With DFT (PBEsol), we obtain for rhombohedral ordered Sn0.3Si0.7 (R3m) a mean atomic volume of 24.0 Å³ per atom.
Calculations on wurtzite InN (P63mc) (-3% biaxial strain in the (10-10) plane, other dimensions held) with DFT (PBE) (remark: without LO-TO splitting) yield a highest Γ-point phonon frequency of 582 cm⁻¹. Experiment gives InN (F-43m) a highest zone-centre phonon of 457 cm⁻¹ (film, Raman scattering).
With r2SCAN meta-GGA, we obtain for tetragonal GeSc2Se2Te2 (I-4m2) a mean atomic volume of 26.2 Å³ per atom.
With PET-OMat-S (machine-learned potential), we obtain for tetragonal LaEuP2O8 (I-4m2) (biaxial ε_∥ = -2%, (110) plane) a mean atomic volume of 13.6 Å³ per atom.
With PBE0@PBE, we obtain for SnSi5 (Imm2) (at 1.5 GPa) a theoretical band gap of 1.46 eV.
Calculations on rhombohedral Ag2ZrWS6 (R3) with rev-vdW-DF2 (remark: doubtful: it includes the strain energy of another functional's geometry) yield a ΔE_f of -0.68 eV per atom.
With DFT (PBE), we obtain for tetragonal Sr2BiTaO6 (I4/m) a density ρ of 7.261 g/cc, an avg. NN distance r_NN of 2.156 angstrom, an a of 5.922 angstrom, a unit-cell parameter c of 8.621 angstrom and a mean Ta-site bond distance (CN = 6) of 2.001 angstrom.
Calculations on rhombohedral InGaO3 (R3c) (biaxial ε_∥ = -1.5%, (11-20) plane) with PET-MAD-S 1.6+D3(BJ) (machine-learned potential) yield an E_strain of 4.860 meV atom⁻¹ and a mean in-plane stress (negative in compression) of -4.953 GPa.